In experiments on CaAl2 (Fd-3m), the volume is 21.49 Å³/atom (diffraction).
Task: estimate the GGA-PBEsol result for C15 CaAl2 in #227.
Answer: average volume per atom 20.8 Å³/atom